According to HSE, BaGe₂P₂ in No. 105 has a computed E_gap of 1.24 eV. At the r²SCAN level, AgZn7 in Fm-3m shows a computed E_gap of 0.00 eV. At the HSE level, Er₃B₅O₁₂ in No. 53 (remark: 4f levels left out) shows a computed E_gap of 7.11 eV. At the r²SCAN level, Sr4V4O11 in C2/m shows a computed E_gap of 0.30 eV. According to r²SCAN+rVV10, RbSb₂Se₄ in No. 2 has a computed E_gap of 1.21 eV. According to r²SCAN, MgHg₄Te₅ in No. 82 (remark: without spin-orbit coupling) has a computed E_gap of 0.22 eV. According to HSE, AgAl₃As₂Te₂ in No. 115 has a computed E_gap of 1.56 eV. According to HSE, Bi2Ga4O9 in P21212 has a computed E_gap of 4.18 eV. Experimentally, Bi2Ga4O9 (Pbam) has a band gap of 2.75 eV (powder). According to HSE, TaMo2O6 in P42/mnm has a computed E_gap of 0.91 eV. According to HSE, Zn₄Se₃S in No. 160 has a computed E_gap of 2.53 eV. According to HSE, Cd₃ZnS₄ in No. 215 has a computed E_gap of 2.33 eV. At the GGA-PBEsol level, Ag₂SiS₃ in No. 14 shows a computed E_gap of 1.31 eV.